We ran LDA on neutral antisite boron on the aluminum sublattice (site 2 of 3) in Al₃B₅N₈ (Cm) (32 atoms/cell) and found that its computed largest Eg near the Fermi energy is 2.856 eV and its computed HOMO-LUMO energy gap ΔEHL is 2.856 eV.

When tin substituting for antimony in Na₃SbO₄ (P4̄3n) (1-in-4 replacement) is calculated with PBE (remark: doubtful: it includes the strain energy of another functional's geometry), the substitution energy E_sub is 2.2 eV.

When Ba2TiSnO6 (Fm-3m) is calculated with LDA, the mixing energy relative to BaTiO₃ and BaSnO₃ in the R3m structure is -9.024 meV per atom.

When a nanosheet of MoTe₂ (molybdenum telluride) (P2₁/m) (layer count 2) is calculated with PBE+D3(BJ), the energy of cleavage is 0.6 J/m2.

We ran PBEsol on a neutral nitrogen vacancy (next to 5 Ti and 1 Zr) in ordered Zr₀.₂Ti₀.₈N (I4/m) (30-atom simulation cell, with respect to the elemental phases) and found that its formation energy is 2.9 eV.

When a (100)-oriented film of Ti-Pt compound TiPt (thickness t ≈ 9 Å) is calculated with PBEsol, the N(E) within ~0.2 eV of EF is 1.229 states/eV per atom.

We ran LDA (VWN) on the (0001) face of Cu-Sn compound Cu₃Sn (P6₃/mmc) (4.3 Å thin film) and found that its N(E) within ~0.2 eV of EF is 0.487 states/eV per atom.

When a neutral zinc self-interstitial in ordered Mg₀.₅Zn₀.₅Se (R3m) (28-atom simulation cell, with respect to the elemental phases) is calculated with PBEsol, the formation energy is 2.4 eV.

We ran revPBE on barringerite (Fe₂P) and found that its magnetization M is 1.0 Bohr magnetons per atom. In experiments on it, the net moment is 0.98 μB/atom (by magnetisation measurements, on a single crystal).

We ran r2SCAN on Na substituting for Hf in HfMoC2 (P-3m1) (1 in 9) and found that its N(E) within ~0.4 eV of EF is 0.330 states/eV per atom.

We ran MACE-MPA-0 (machine-learned potential) on the (110) face of ordered Ta₀.₅Nb₀.₅C (P4/mmm) (8.9 Å thin film) and found that its surface energy is 1.7 J/m2.

When InGaAlN₃ (indium gallium aluminum nitride) (Cm) (+1.5% biaxial strain in the (112̄0) plane) is calculated with optB88-vdW, the computed largest Eg near the Fermi energy is 0.921 eV and the computed HOMO-LUMO energy gap ΔEHL is 0.921 eV.